Calculated properties

| formula | symmetry | case | theory | remark | result | experiment |
|---|---|---|---|---|---|---|
| C49 ZrSi₂ | - | +3% strain along the [100] axis, no transverse cell relaxation | DFT-PBEsol | - | lowest optical phonon at the zone centre (negative if imaginary) 143.8 cm⁻¹ | - |
| Ga₃GdO₆ | R3, rhombohedral | +2.4% uniaxial strain parallel to [0001] | RS-DDH | - | largest spin moment on one atom 6.842 μB | - |
| Zn₃CdSe₃Te | P3m1, trigonal | +1.5% uniaxial strain parallel to [11-20] | SevenNet-0 (machine-learned potential) | - | energy relative to the unstrained cell 0.642 meV/atom; uniaxial stress, positive in tension 0.533 GPa | - |
| Ga₃RuSr | I4mm, tetragonal | - | LAK | - | formation energy -0.36 eV per atom | - |
| RhMo₂Nb₂Ta | I4mm, tetragonal | - | DFT-PBEsol | - | bulk modulus 238 GPa | - |
| Al7P6Sb | R3m | - | DFT-HSE06 | - | calculated smallest direct gap 1.424 eV | - |
| In4GaAsSb4 | R3m | - | PET-OMat-S (machine-learned potential) | - | shear modulus (Hill average) 18.86 GPa; Young's modulus (Hill average) 48.71 GPa; elastic constant C11 68.43 GPa; elastic constant C12 27.23 GPa; elastic constant C13 20.73 GPa; elastic constant C33 76.13 GPa | - |
| V2IrC | R3m | - | DFT-PBEsol | - | density of states within about 0.2 eV of the Fermi level 0.584 states/eV per atom; mean Fermi velocity 3.083 10⁵ m/s; shear modulus (Hill average) 160.0 GPa; Young's modulus (Hill average) 406.6 GPa; elastic constant C11 514.5 GPa; elastic constant C12 180.8 GPa | - |
| Cs₂SeF₄Cl₂ | I4/m, tetragonal | - | TPSS | doubtful: it includes the strain energy of another functional's geometry | formation energy -1.91 eV per atom | - |
| Mn₃Mg₃Se₄Te₂ | P3m1, trigonal | - | DFT (LDA) | not the ground state | largest spin moment on one atom 4.282 μB | - |
| InB3N4 | P-43m | - | GFN1-xTB (tight binding) | - | mean electron effective mass 0.65 electron masses | - |
| AlLaO₃ | P2₁/m, monoclinic | - | DFT-r2SCAN | - | shear modulus (Hill average) 61.23 GPa; Young's modulus (Hill average) 158.4 GPa; Poisson's ratio (Hill average) 0.293; longitudinal speed of sound in a polycrystal 6.428 km/s; transverse speed of sound in a polycrystal 3.477 km/s | - |
| LaCoPoO6 | P312 | +4.5% biaxial strain in the (0001) plane | DFT-PBEsol | without LO-TO splitting | highest zone-center phonon frequency 621 cm⁻¹ | - |
| Zr₂ScAg | P4mm, tetragonal | - | MACE-MPA-0 (machine-learned potential) | - | lowest optical phonon at the zone centre (negative if imaginary) 86.99 cm⁻¹ | - |
| K₂AsBr₅ | C2, monoclinic | - | r²SCAN+D3(BJ) | doubtful: it includes the strain energy of another functional's geometry | formation energy -1.36 eV per atom | - |
| Zn₃HgSeTe₃ | Pmm2, orthorhombic | +1.12% shear, axes [100] and [010] | Stillinger-Weber (force field) | - | lowest optical phonon at the zone centre (negative if imaginary) 46.61 cm⁻¹ | - |
| orthorhombic perovskite InYO₃ | - | (001) plane strained biaxially by +1.5% | DFT-PBEsol | - | energy relative to the unstrained cell 4.534 meV/atom; mean in-plane stress, positive in tension 3.705 GPa | - |
| Y₅Te | P4/mmm, tetragonal | - | PET-OMat-S (machine-learned potential) | - | bulk modulus 42 GPa | - |
| NiRh₂MgC | P4/mmm, tetragonal | (110)-plane biaxial strain: -2.4%, cell clamped out of plane | MACE-MPA-0 (machine-learned potential) | - | energy relative to the unstrained cell 18.14 meV/atom; mean in-plane stress, positive in tension -10.35 GPa | - |
| Cr₂MnSe₄ | P-1, triclinic | (001)-plane biaxial strain: -3%, cell clamped out of plane | DFT-PBEsol | - | calculated band gap 0.00 eV | - |
| AgInSe2 | P3m1 | - | PET-OMat-S (machine-learned potential) | without LO-TO splitting | highest zone-center phonon frequency 204 cm⁻¹ | AgInSe2 (I-42d): highest zone-centre phonon = 219 cm⁻¹ (single crystal, polarised far-infrared reflectivity at room temperature) |
| ordered Mg₀.₂₅Hg₀.₇₅Se | P-43m, cubic | - | DFT-PBEsol | - | formation energy -0.44 eV per atom | - |
| IrLaAs | I4₁md, tetragonal | (100) plane strained biaxially by -2% | DFT-r2SCAN | - | volume 21.8 Å³ per atom | - |
| ordered ScTe₀.₅Se₁.₅ | P1, triclinic | (010) plane strained biaxially by -3% | DFT-r2SCAN | - | energy relative to the unstrained cell 11.26 meV/atom; mean in-plane stress, positive in tension -2.406 GPa | - |
| Ni₂CaAs₂ | I4/mmm, tetragonal | - | DFT-PBEsol | - | resistivity times mean free path, ρλ (along c) 9.048 10⁻¹⁶ Ω m² | - |
| CaSr₂BaTe₄ | P2/m, monoclinic | (100) plane strained biaxially by +0.5% | PET-OMAD-S+D3(BJ) (machine-learned potential) | - | volume 34.8 Å³ per atom | - |
| Al₂InN₃ | P3m1, trigonal | +2% strain along the [0001] axis, no transverse cell relaxation | r²SCAN-L | - | calculated smallest direct gap 1.127 eV | - |
| InPtMg | F-43m, cubic | - | DFT-r2SCAN | - | density of states within about 0.2 eV of the Fermi level 0.426 states/eV per atom; mean Fermi velocity 9.334 10⁵ m/s; Drude plasma energy (mean over directions) 7.217 eV; resistivity times mean free path, ρλ (mean over directions) 9.828 10⁻¹⁶ Ω m² | - |
| Ba2AgCuAl6 | R-3m | - | PET-OMat-S (machine-learned potential) | - | shear modulus (Hill average) 14.27 GPa; Young's modulus (Hill average) 39.18 GPa; elastic constant C11 74.57 GPa; elastic constant C12 50.02 GPa; elastic constant C13 28.43 GPa; elastic constant C33 97.80 GPa | - |
| GaAl₂Co₂Ir | I4/mmm, tetragonal | - | DFT (LDA) | doubtful: it includes the strain energy of another functional's geometry | formation energy -0.63 eV per atom | - |
| AsF3 | Cmcm | - | r²SCANh | - | calculated smallest direct gap 5.546 eV | - |
| Pt₂Nb | Immm, orthorhombic | +4.5% shear, axes [100] and [001] | HISS | - | calculated band gap 0.00 eV | - |